First-principles data

Crystal & Symmetry & measured & Method & Result \\
\hline
Be$_{4}$CePt$_{2}$ & P4$_{2}$/mnm, #136 & - & DFT-PBE & net magnetization 0.00 μ_B/atom \\
MnS$_{3}$ & P6$_{3}$/mcm, #193 & - & DFT-PBE & largest atomic magnetic moment 1.81 Bohr magnetons; saturation magnetization 0.00 T; Fermi-level spin polarization magnitude 0.0 %; energy gain of the FM state over the most stable alternative spin configuration -1 meV per magnetic atom \\
Sc2MnFeNi8 & P-4m2 & - & DFT-r2SCAN & ΔH$_{f}$ -0.31 eV atom⁻¹ \\
B$_{6}$Mg$_{4}$O$_{5}$Ti$_{4}$ & P-3m1, #164 & - & DFT-PBE & ρ 4.11 g/cm3; formation energy with respect to competing phases 39 meV atom⁻¹; atomisation energy per atom 6.08 eV atom⁻¹; DOS(E$_{F}$) 0.11 per eV per atom \\
Lu$_{2}$MnPd$_{2}$ & Immm, #71 & - & DFT-r2SCAN & ΔH$_{f}$ -0.69 eV atom⁻¹ \\
BaAl$_{2}$S$_{4}$ (barium aluminum sulfide) & Ama2, #40 & - & the RPA on formation and cohesion (on PBEsol's orbitals) & RPA-calculated E$_{form}$ -1.75 eV atom⁻¹; atomisation energy per atom within the random phase approximation (RPA) 4.45 eV atom⁻¹ \\
PSU & P4/nmm, #129 & volume 19.34 Å³/atom (diffraction) & r2SCAN+rVV10 & volume per atom 19.7 A^3/atom \\
LiTcZr$_{2}$ & Fm-3m, #225 & - & DFT-r2SCAN & ρ 6.63 g/cm3; formation energy with respect to competing phases 58 meV atom⁻¹; atomisation energy per atom 4.98 eV atom⁻¹; DOS(E$_{F}$) 0.80 per eV per atom \\
K2AgBi & Cmcm & - & HSEsol & net magnetization 0.00 μ_B/atom \\
FeCoSi2 & P21 & - & DFT-r2SCAN & volume per atom 10.7 A^3/atom \\
BaKN$_{3}$O$_{3}$W$_{2}$ & Cmc2$_{1}$, #36 & - & DFT-r2SCAN & net magnetization 0.00 μ_B/atom \\
AlGeSe & P6$_{3}$mc, #186 & - & r2SCAN+rVV10 & first-stage gravimetric selenium release capacity 44.2 % \\